Calculated properties

VRu₂Zn (space group P4/mmm) by LDA → density of states within about 0.2 eV of the Fermi energy 0.665 states/eV per atom, Fermi-surface average of v_F 3.596 10⁵ m/s
hexagonal InFeO₃, pressure: 6 GPa by LDA (remark: not the ground state) → density of states within about 0.2 eV of the Fermi energy 0.690 states/eV per atom, spin polarisation near the Fermi level -77.17 %, largest local spin magnetic moment μ_spin 2.369 μ_B
Ba₂AuIn₃ (space group Cm), +1.5% equibiaxial strain in (001) by PBEsol → density of states within about 0.2 eV of the Fermi energy 0.744 states/eV per atom, elastic strain energy 2.756 meV per atom, average in-plane stress (tensile positive) 0.956 GPa
SrPtAl₂ (space group R3m) by BEEF-vdW → density of states within about 0.2 eV of the Fermi energy 0.512 states/eV per atom, Fermi-surface average of v_F 5.332 10⁵ m/s
PdAuNiSn (space group P3m1), constrained to the InAuNiSn lattice by LDA → density of states within about 0.2 eV of the Fermi energy 0.498 states/eV per atom, Fermi-surface average of v_F 4.646 10⁵ m/s
YbPdCu₄ (space group F4̄3m) by r2SCAN+SOC (remark: doubtful) → density of states within about 0.2 eV of the Fermi energy 1.876 states/eV per atom
LaYBi2 (space group R-3m) by mBEEF → density of states within about 0.2 eV of the Fermi energy 0.125 states/eV per atom
Ti₂AlN (space group P6₃/mmc), +1.12% shear, axes [0001] and [112̄0] by optB88-vdW → density of states within about 0.2 eV of the Fermi energy 0.477 states/eV per atom, elastic strain energy 0.655 meV per atom, shear component of the stress tensor 1.425 GPa
PtRh₅ (space group P6̄2m) by r2SCAN → density of states within about 0.2 eV of the Fermi energy 1.774 states/eV per atom, isotropically averaged Drude plasma energy 7.616 eV, unscreened plasma energy in the basal plane 7.140 eV, bare c-axis plasma frequency ω_p,c 8.488 eV, product of resistivity and electron mean free path, averaged over directions 3.918 10⁻¹⁶ Ω m², in-plane ρλ product 4.783 10⁻¹⁶ Ω m²
TiMo₂TaSi₄ (space group Pmm2), under uniaxial strain of -3% in the [010] direction by MS1 → density of states within about 0.2 eV of the Fermi energy 0.473 states/eV per atom, elastic strain energy 11.24 meV per atom, uniaxial stress (+ tensile, − compressive) -6.989 GPa
Lu3SeP2 (space group Immm) by WC → density of states within about 0.2 eV of the Fermi energy 0.234 states/eV per atom
Ta₄MnCo (space group I422) by HSE06 → density of states within about 0.2 eV of the Fermi energy 0.640 states/eV per atom
CSi₇ (space group Amm2) by r2SCAN → density of states within about 0.2 eV of the Fermi energy 0.054 states/eV per atom, G_VRH 75.87 GPa, E_VRH 183.9 GPa, Hill-averaged Poisson ratio 0.212, Vickers hardness (empirical model) 11.46 GPa, longitudinal acoustic velocity (polycrystalline average) 9.136 km s⁻¹
TiRhCu₄ (space group F4̄3m) by HISS → density of states within about 0.2 eV of the Fermi energy 0.581 states/eV per atom
V4As2CN (space group P-3m1) by PBEsol → density of states within about 0.2 eV of the Fermi energy 0.707 states/eV per atom, G_VRH 115.6 GPa, E_VRH 295.4 GPa, elastic stiffness coefficient c11 343.5 GPa, elastic stiffness coefficient c12 140.1 GPa, elastic stiffness coefficient c13 170.8 GPa
NiCu₄ (space group I4/m), -2.4% equibiaxial strain in (001) by r2SCAN+rVV10 → density of states within about 0.2 eV of the Fermi energy 0.399 states/eV per atom, elastic strain energy 7.541 meV per atom, average in-plane stress (tensile positive) -5.055 GPa
Sc₂P (space group P4/nmm) by PBEsol → density of states within about 0.2 eV of the Fermi energy 0.743 states/eV per atom, G_VRH 70.37 GPa, E_VRH 171.3 GPa, elastic stiffness coefficient c11 174.0 GPa, elastic stiffness coefficient c12 55.69 GPa, elastic stiffness coefficient c13 53.19 GPa
Ti₄SnPN₂ (space group P6̄m2) by AM05 → density of states within about 0.2 eV of the Fermi energy 0.524 states/eV per atom
Zr2VB4 (space group Immm), on the lattice of Ta2VB4 by LDA → density of states within about 0.2 eV of the Fermi energy 0.378 states/eV per atom
B27 TiSi by r2SCAN → density of states within about 0.2 eV of the Fermi energy 0.276 states/eV per atom, G_VRH 105.5 GPa, E_VRH 257.9 GPa, Hill-averaged Poisson ratio 0.223, longitudinal acoustic velocity (polycrystalline average) 8.320 km s⁻¹, v_t (polycrystal) 4.968 km s⁻¹ [expt.: Young's modulus = 255 GPa (polycrystal, nanoindentation at 50 mN)]
Ag₂CuSiTe₄ (space group I4̄2m), under uniaxial strain of +3% in the [001] direction, other dimensions fixed by r2SCAN+SOC → density of states within about 0.2 eV of the Fermi energy 0.458 states/eV per atom, elastic strain energy 5.507 meV per atom, uniaxial stress (+ tensile, − compressive) 2.011 GPa
AgCuAl₆ (space group Fm3̄m) by PBEsol (remark: doubtful) → density of states within about 0.2 eV of the Fermi energy 0.411 states/eV per atom
Mg₆SnAl (space group P4/mmm) by M06-SX (remark: doubtful: the k-mesh, or the interpolation on it, may be too coarse) → density of states within about 0.2 eV of the Fermi energy 0.319 states/eV per atom
AlGa (space group R-3m) by PBEsol+SOC → density of states within about 0.2 eV of the Fermi energy 0.398 states/eV per atom, Fermi-surface average of v_F 14.15 10⁵ m/s